C18H8N4Se2Te2 (P-1): theory against experiment

### Volume
| source | value | notes |
|---|---|---|
| r2SCAN+rVV10 | 13.01 Å³/atom | calculated |
| measured | 13.64 Å³/atom | 296 K, diffraction |